## Ag<sub>6</sub>InSn (space group P4/mmm), -1.5% isotropic strain within the (001) plane
DFT (PBE) results
remark: doubtful
average DOS within approximately ±0.2 eV of the Fermi level: 0.347 states/eV per atom
strain energy: 1.494 meV per atom

## Li<sub>3</sub>Cu<sub>3</sub>PAs (space group P3m1), uniaxial strain ∥ [1-100]: -1%
DFT (PBEsol) results
average DOS within approximately ±0.2 eV of the Fermi level: 0.067 states/eV per atom
strain energy: 0.276 meV per atom
uniaxial stress σ (positive in tension): -0.888 GPa

## Ti<sub>2</sub>NbTaSi<sub>4</sub> (space group Pmmm)
DFT (PBE) results
average DOS within approximately ±0.2 eV of the Fermi level: 0.536 states/eV per atom

## TaGa (space group P4/mmm)
WC results
average DOS within approximately ±0.2 eV of the Fermi level: 0.432 states/eV per atom
⟨v<sub>F</sub>⟩: 6.105 10⁵ m/s

## WRu<sub>2</sub> (space group Fd-3m)
DFT (r2SCAN) results
average DOS within approximately ±0.2 eV of the Fermi level: 1.226 states/eV per atom

## Nb<sub>2</sub>ZrCN<sub>2</sub> (space group I4/mmm), using the Hf<sub>2</sub>ZrCN<sub>2</sub> cell parameters
RPBE results
average DOS within approximately ±0.2 eV of the Fermi level: 0.416 states/eV per atom

## Cu3Au-type HfRh<sub>3</sub>, at 8 GPa
DFT (LDA) results
average DOS within approximately ±0.2 eV of the Fermi level: 0.845 states/eV per atom
⟨v<sub>F</sub>⟩: 4.468 10⁵ m/s

## VAl<sub>3</sub> (space group I4/mmm), using the TaAl<sub>3</sub> cell parameters
PBEsol+SOC results
average DOS within approximately ±0.2 eV of the Fermi level: 0.234 states/eV per atom
⟨v<sub>F</sub>⟩: 2.044 10⁵ m/s

## K2AgRuF6 (space group Fm-3m)
DFT (LDA) results
average DOS within approximately ±0.2 eV of the Fermi level: 0.759 states/eV per atom
spin polarization around the Fermi energy: -99.95 %
highest spin moment of any atom: 0.796 μB

## SrSnPb<sub>2</sub> (space group P4/mmm), at 0.5 GPa
PW91 results
remark: doubtful
average DOS within approximately ±0.2 eV of the Fermi level: 0.400 states/eV per atom
⟨v<sub>F</sub>⟩: 4.688 10⁵ m/s

## NiPt (space group I4<sub>1</sub>/amd)
DFT (PBE) results
average DOS within approximately ±0.2 eV of the Fermi level: 1.428 states/eV per atom
⟨v<sub>F</sub>⟩: 2.557 10⁵ m/s
spin polarization around the Fermi energy: -55.84 %
highest spin moment of any atom: 0.705 μB
direction-averaged ω<sub>p</sub>: 5.223 eV
ω<sub>p</sub> (basal plane): 5.481 eV
measured: Ni0.5Pt0.5 (alloy, Fm-3m): ordered moment = 0.28 μB (for Ni, magnetic diffuse neutron scattering)

## MoRuN<sub>2</sub> (space group P3m1), at 10 GPa
PBE+rVV10L results
average DOS within approximately ±0.2 eV of the Fermi level: 0.634 states/eV per atom